DFT results

| Crystal | Space group | System | Functional | Remark | Result | measured |
|---|---|---|---|---|---|---|
| gallium(II) sulfide | R3m | (0001)-plane biaxial strain: +1.5% | r2SCAN0 | - | calculated bandgap 3.1 eV | GaS (3-layer polytype, R3m): band gap = 2.53 eV (nanostructure, optical) |
| SrAuSi | I-4m2 | - | r²SCAN | - | formation energy per atom -0.7 eV atom⁻¹ | - |
| PtNiO4 | C2/m | - | LDA | - | calculated minimum direct band gap 0.230 eV | - |
| V₂TaNbC₄ | Pmmm | - | BEEF-vdW | - | average volume per atom 10 Å3/atom | - |
| Zr₂PtH₂ | I4/mmm | - | HSE06 | - | lowest optical-branch frequency at the BZ center (negative for an imaginary mode) 107.2 cm⁻¹ | - |
| V₈Au | I4/mmm | - | r²SCAN | without LO-TO splitting | top zone-centre optical mode 343 cm⁻¹ | - |
| FeB-type titanium monosilicide | Pnma | (001)-plane biaxial strain: +0.5% | PBEsol | - | lowest optical-branch frequency at the BZ center (negative for an imaginary mode) 171.2 cm⁻¹ | - |
| CaY₂Pt₃ | P4/mmm | - | r²SCAN | - | ρ(300 K) 8 micro-ohm cm | - |
| Cu2HgSnS4 | I-42m | +2% uniaxial strain along [110], other dimensions held | PET-OMat-S (machine-learned potential) | without LO-TO splitting | top zone-centre optical mode 311 cm⁻¹ | - |
| TiZrZn₂ | P4/mmm | - | PBEsol | - | formation energy per atom -0.3 eV atom⁻¹ | - |
| RbAlGeBr₆ | P312 | - | PET-OMat-S (machine-learned potential) | - | average volume per atom 36 Å3/atom | - |
| Hf2RhCu3 | P4mm | at 16 GPa | WC | - | near-Fermi-level density of states (DOS, window half-width ≈ 0.2 eV) 0.487 states/eV per atom | - |
| SnGe₄C | I-4m2 | - | PBEsol | doubtful: the cell is unstable against strain in DFT | elastic modulus C11 65.95 GPa; elastic modulus C12 107.4 GPa; elastic modulus C13 57.65 GPa; elastic modulus C33 117.7 GPa; elastic modulus C44 46.82 GPa | - |
| In6WO12 | R-3 | -1.2% uniaxial strain along [0001] | LDA | - | calculated minimum direct band gap 2.135 eV | - |
| PbSi₃Ge₄ | Pm | - | PBEsol | - | formation energy per atom 0.1 eV atom⁻¹ | - |
| strontium plumbate | I4/mcm | - | r²SCAN | - | calculated bandgap 0.4 eV | SrPbO3 (Pnma): band gap = 1.76 eV (optical) |
| LiAgS | F-43m | - | r²SCAN | - | average volume per atom 18 Å3/atom | - |
| zirconium dialuminide | P6/mmm | uniaxial [1-100] strain of -4.5% | SCAN | - | near-Fermi-level density of states (DOS, window half-width ≈ 0.2 eV) 0.346 states/eV per atom; mean Fermi speed 6.875 10⁵ m/s; uniaxial stress (tension positive) -9.618 GPa | - |
| FrNS₃ | R3m | - | PET-MAD-S 1.6 (machine-learned potential) | - | average volume per atom 30 Å3/atom | - |
| V₃WSi₂C₂ | P3m1 | - | r2SCAN+SOC | - | formation energy per atom -0.4 eV atom⁻¹ | - |
| Hf₂WB₂ | P4/mbm | - | PBEsol | - | formation energy per atom -0.6 eV atom⁻¹ | - |
| In₄SbPBi₂ | I-4 | - | HSE06 | - | formation energy per atom -0.1 eV atom⁻¹ | - |
| Bi2Te3-type diindium tritelluride | R-3m | - | M06-SX | - | calculated bandgap 0.0 eV | In2Te3 (α, F-43m): band gap = 1.2 eV (0 K) |
| SnHgSe₂ | R3m | - | HSE06 | - | calculated bandgap 0.6 eV | - |